Task: estimate the r2SCAN+rVV10 result for Cu₃PdCl₈ [C2/m, no. 12].
Answer: V/N 22.0 Å³ per atom

Q: What does r2SCAN+rVV10 give for Sr₃Ag₆Sb₅ [Pmmn, no. 59]?
A: The V/N is 25.1 Å³ per atom.

Q: What does r²SCAN give for ZrTiGa [P6₃/mmc, no. 194]?
A: The V/N is 17.9 Å³ per atom.

Task: estimate the r2SCAN+rVV10 result for C₈H₈N₁₈O₈ [P1̄, no. 2].
Answer: V/N 9.8 Å³ per atom
Measurements on it find a volume of 10.31 Å³/atom (85 K, diffraction).